Calculated properties

AgInSnSe4 (space group Imma), at a temperature of 300 K / r2SCAN+rVV10 / lattice thermal conductivity along the a axis 1.7 W m-1 K-1 / κ_lat (b axis) 1.9 W m-1 K-1 / lattice part of the thermal conductivity along c 1.8 W m-1 K-1 [measured: AgInSnSe4 (alloy, I-42d): thermal conductivity = 0.47 W/(m K) (295 K)]
SrPtTeO6 (space group P312), at a temperature of 300 K / DFT (r2SCAN) / lattice thermal conductivity 9.9 W m-1 K-1 / isotope-pure lattice thermal conductivity (LTC) 10 W m-1 K-1 / lattice thermal conductivity at a grain size of 100 nm 6.5 W m-1 K-1 / lattice thermal diffusivity 4.6 mm²/s / constant-volume heat capacity 2.15 MJ/(m³ K) / anharmonic phonon line width in % of frequency (heat-capacity-weighted average) 0.77
InS (space group P63/mmc), at 300 K / r2SCAN+rVV10 / lattice thermal conductivity 10 W m-1 K-1 / isotope-pure lattice thermal conductivity (LTC) 10 W m-1 K-1 / lattice thermal conductivity at a grain size of 100 nm 5.6 W m-1 K-1 / lattice thermal diffusivity 7.0 mm²/s / constant-volume heat capacity 1.46 MJ/(m³ K) / anharmonic phonon line width in % of frequency (heat-capacity-weighted average) 0.71
Sr3Ge2B6O16 (space group P-1), at a temperature of 600 K / DFT (r2SCAN) / lattice thermal conductivity along the a axis 2.1 W m-1 K-1 / κ_lat (b axis) 1.4 W m-1 K-1 / lattice part of the thermal conductivity along c 2.5 W m-1 K-1
KLiS (space group P4/nmm), at 600 K / DFT (r2SCAN) / lattice thermal conductivity along the a axis 1.9 W m-1 K-1 / κ_lat (b axis) 1.9 W m-1 K-1 / lattice part of the thermal conductivity along c 1.1 W m-1 K-1
RhAsTe (space group P213), at a temperature of 600 K / DFT (r2SCAN) / lattice thermal conductivity 9.2 W m-1 K-1 / isotope-pure lattice thermal conductivity (LTC) 9.4 W m-1 K-1 / lattice thermal conductivity at a grain size of 100 nm 6.1 W m-1 K-1 / lattice thermal diffusivity 4.5 mm²/s / constant-volume heat capacity 2.05 MJ/(m³ K) / anharmonic phonon line width in % of frequency (heat-capacity-weighted average) 0.52
VP2O7 (space group P21), at a temperature of 600 K / r2SCAN+U / lattice thermal conductivity 1.9 W m-1 K-1 / isotope-pure lattice thermal conductivity (LTC) 1.9 W m-1 K-1 / lattice thermal conductivity at a grain size of 100 nm 1.8 W m-1 K-1 / lattice thermal diffusivity 0.69 mm²/s / constant-volume heat capacity 2.80 MJ/(m³ K) / anharmonic phonon line width in % of frequency (heat-capacity-weighted average) 4.0
manganese silicon telluride (space group P-31c), at a temperature of 600 K / r2SCAN+rVV10 / lattice thermal conductivity along the a axis 0.82 W m-1 K-1 / κ_lat (b axis) 0.82 W m-1 K-1 / lattice part of the thermal conductivity along c 0.60 W m-1 K-1
Zn2GeTe4 (space group I-42m), at a temperature of 600 K / r2SCAN+rVV10 / lattice thermal conductivity along the a axis 1.9 W m-1 K-1 / κ_lat (b axis) 1.9 W m-1 K-1 / lattice part of the thermal conductivity along c 2.6 W m-1 K-1
Sr4SnS5 (space group I4), at a temperature of 300 K / r2SCAN+rVV10 / lattice thermal conductivity along the a axis 2.2 W m-1 K-1 / κ_lat (b axis) 2.2 W m-1 K-1 / lattice part of the thermal conductivity along c 2.4 W m-1 K-1
lithium antimony hexafluoride (space group R-3), at a temperature of 300 K / DFT (r2SCAN) / lattice thermal conductivity along the a axis 1.8 W m-1 K-1 / κ_lat (b axis) 1.8 W m-1 K-1 / lattice part of the thermal conductivity along c 2.0 W m-1 K-1
Ba2CuF6 (space group Cmce), at 300 K / DFT (r2SCAN) / lattice thermal conductivity along the a axis 0.74 W m-1 K-1 / κ_lat (b axis) 1.1 W m-1 K-1 / lattice part of the thermal conductivity along c 1.0 W m-1 K-1
Ca3In2As4 (space group Pnnm), at a temperature of 300 K / r2SCAN+rVV10 / lattice thermal conductivity 2.0 W m-1 K-1 / isotope-pure lattice thermal conductivity (LTC) 2.0 W m-1 K-1 / lattice thermal conductivity at a grain size of 100 nm 1.5 W m-1 K-1 / lattice thermal diffusivity 1.3 mm²/s / constant-volume heat capacity 1.55 MJ/(m³ K) / anharmonic phonon line width in % of frequency (heat-capacity-weighted average) 1.9
SrCaZnBi2 (space group Cmc21), at 300 K / r2SCAN+rVV10 / lattice thermal conductivity 1.4 W m-1 K-1 / isotope-pure lattice thermal conductivity (LTC) 1.4 W m-1 K-1 / lattice thermal conductivity at a grain size of 100 nm 1.0 W m-1 K-1 / lattice thermal diffusivity 1.0 mm²/s / constant-volume heat capacity 1.31 MJ/(m³ K) / anharmonic phonon line width in % of frequency (heat-capacity-weighted average) 2.3
NdCrOSe2 (space group C2/m), at 300 K / DFT (r2SCAN) / lattice thermal conductivity 6.5 W m-1 K-1 / isotope-pure lattice thermal conductivity (LTC) 6.9 W m-1 K-1 / lattice thermal conductivity at a grain size of 100 nm 4.6 W m-1 K-1 / lattice thermal diffusivity 3.2 mm²/s / constant-volume heat capacity 2.01 MJ/(m³ K) / anharmonic phonon line width in % of frequency (heat-capacity-weighted average) 0.84
Sr2FePtO6 (space group P21/c), at a temperature of 600 K / r2SCAN+U / lattice thermal conductivity along the a axis 1.5 W m-1 K-1 / κ_lat (b axis) 1.6 W m-1 K-1 / lattice part of the thermal conductivity along c 1.4 W m-1 K-1
Cs4BiSbCl12 (space group I41/amd), at a temperature of 300 K / r2SCAN+rVV10 / lattice thermal conductivity 0.37 W m-1 K-1 / isotope-pure lattice thermal conductivity (LTC) 0.38 W m-1 K-1 / lattice thermal conductivity at a grain size of 100 nm 0.34 W m-1 K-1 / lattice thermal diffusivity 0.29 mm²/s / constant-volume heat capacity 1.28 MJ/(m³ K) / anharmonic phonon line width in % of frequency (heat-capacity-weighted average) 7.1
kesterite-type copper zinc silicon selenide, at a temperature of 600 K / DFT (r2SCAN) / lattice thermal conductivity 2.2 W m-1 K-1 / isotope-pure lattice thermal conductivity (LTC) 2.2 W m-1 K-1 / lattice thermal conductivity at a grain size of 100 nm 1.4 W m-1 K-1 / lattice thermal diffusivity 1.2 mm²/s / constant-volume heat capacity 1.92 MJ/(m³ K) / anharmonic phonon line width in % of frequency (heat-capacity-weighted average) 5.6
Mg2In2Se5 (space group P-3m1), at a temperature of 300 K / r2SCAN+rVV10 / lattice thermal conductivity 3.6 W m-1 K-1 / isotope-pure lattice thermal conductivity (LTC) 3.6 W m-1 K-1 / lattice thermal conductivity at a grain size of 100 nm 2.5 W m-1 K-1 / lattice thermal diffusivity 2.3 mm²/s / constant-volume heat capacity 1.54 MJ/(m³ K) / anharmonic phonon line width in % of frequency (heat-capacity-weighted average) 3.5
zircon-type holmium(III) phosphate, at a temperature of 300 K / DFT (r2SCAN) / lattice thermal conductivity along the a axis 14 W m-1 K-1 / κ_lat (b axis) 14 W m-1 K-1 / lattice part of the thermal conductivity along c 19 W m-1 K-1
aluminum orthotantalate (space group I41/a), at a temperature of 600 K / DFT (r2SCAN) / lattice thermal conductivity 4.7 W m-1 K-1 / isotope-pure lattice thermal conductivity (LTC) 4.7 W m-1 K-1 / lattice thermal conductivity at a grain size of 100 nm 3.9 W m-1 K-1 / lattice thermal diffusivity 1.2 mm²/s / constant-volume heat capacity 3.86 MJ/(m³ K) / anharmonic phonon line width in % of frequency (heat-capacity-weighted average) 3.7
BaDy2MnO5 (space group Pnma), at 300 K / r2SCAN+U / lattice thermal conductivity along the a axis 3.1 W m-1 K-1 / κ_lat (b axis) 3.8 W m-1 K-1 / lattice part of the thermal conductivity along c 3.1 W m-1 K-1
Cu3AsSe2S2 (space group Fmm2), at a temperature of 300 K / DFT (r2SCAN) / lattice thermal conductivity along the a axis 4.0 W m-1 K-1 / κ_lat (b axis) 4.2 W m-1 K-1 / lattice part of the thermal conductivity along c 3.3 W m-1 K-1
clinocervantite (antimony(III,V) oxide), at a temperature of 300 K / DFT (r2SCAN) / lattice thermal conductivity 10 W m-1 K-1 / isotope-pure lattice thermal conductivity (LTC) 10 W m-1 K-1 / lattice thermal conductivity at a grain size of 100 nm 5.8 W m-1 K-1 / lattice thermal diffusivity 4.1 mm²/s / constant-volume heat capacity 2.45 MJ/(m³ K) / anharmonic phonon line width in % of frequency (heat-capacity-weighted average) 1.4
TaNbO5 (space group Cc), at a temperature of 300 K / DFT (r2SCAN) / lattice thermal conductivity 2.9 W m-1 K-1 / isotope-pure lattice thermal conductivity (LTC) 2.9 W m-1 K-1 / lattice thermal conductivity at a grain size of 100 nm 2.4 W m-1 K-1 / lattice thermal diffusivity 1.2 mm²/s / constant-volume heat capacity 2.39 MJ/(m³ K) / anharmonic phonon line width in % of frequency (heat-capacity-weighted average) 3.6
Cr5Ge3 (space group I4/mcm), at a temperature of 600 K / DFT (r2SCAN) (remark: metallic, and in good metals electrons carry most of the heat; the lattice part leaves out scattering by electrons, so may be too high) / lattice thermal conductivity along the a axis 1.7 W m-1 K-1 / κ_lat (b axis) 1.7 W m-1 K-1 / lattice part of the thermal conductivity along c 1.1 W m-1 K-1
YBi2O4I (space group P4/mmm), at a temperature of 600 K / DFT (r2SCAN) / lattice thermal conductivity 2.9 W m-1 K-1 / isotope-pure lattice thermal conductivity (LTC) 2.9 W m-1 K-1 / lattice thermal conductivity at a grain size of 100 nm 2.5 W m-1 K-1 / lattice thermal diffusivity 1.3 mm²/s / constant-volume heat capacity 2.15 MJ/(m³ K) / anharmonic phonon line width in % of frequency (heat-capacity-weighted average) 7.0
WMo3Te2Se6 (space group P3m1), at a temperature of 600 K / r2SCAN+rVV10 / lattice thermal conductivity 13 W m-1 K-1 / isotope-pure lattice thermal conductivity (LTC) 14 W m-1 K-1 / lattice thermal conductivity at a grain size of 100 nm 8.0 W m-1 K-1 / lattice thermal diffusivity 7.2 mm²/s / constant-volume heat capacity 1.86 MJ/(m³ K) / anharmonic phonon line width in % of frequency (heat-capacity-weighted average) 0.73
Be2TeSe (space group P-4m2), at a temperature of 600 K / DFT (r2SCAN) / lattice thermal conductivity along the a axis 23 W m-1 K-1 / κ_lat (b axis) 23 W m-1 K-1 / lattice part of the thermal conductivity along c 17 W m-1 K-1
BaPbGeO4 (space group P212121), at a temperature of 600 K / DFT (r2SCAN) / lattice thermal conductivity along the a axis 0.79 W m-1 K-1 / κ_lat (b axis) 0.72 W m-1 K-1 / lattice part of the thermal conductivity along c 0.92 W m-1 K-1
Ba2CuTaO6 (space group Fm-3m), at a temperature of 300 K / DFT (r2SCAN) / lattice thermal conductivity 7.6 W m-1 K-1 / isotope-pure lattice thermal conductivity (LTC) 7.7 W m-1 K-1 / lattice thermal conductivity at a grain size of 100 nm 5.1 W m-1 K-1 / lattice thermal diffusivity 2.9 mm²/s / constant-volume heat capacity 2.61 MJ/(m³ K) / anharmonic phonon line width in % of frequency (heat-capacity-weighted average) 1.7
AgCuGeSe3 (space group Cc), at a temperature of 300 K / DFT (r2SCAN) / lattice thermal conductivity 1.1 W m-1 K-1 / isotope-pure lattice thermal conductivity (LTC) 1.1 W m-1 K-1 / lattice thermal conductivity at a grain size of 100 nm 0.71 W m-1 K-1 / lattice thermal diffusivity 0.63 mm²/s / constant-volume heat capacity 1.68 MJ/(m³ K) / anharmonic phonon line width in % of frequency (heat-capacity-weighted average) 5.5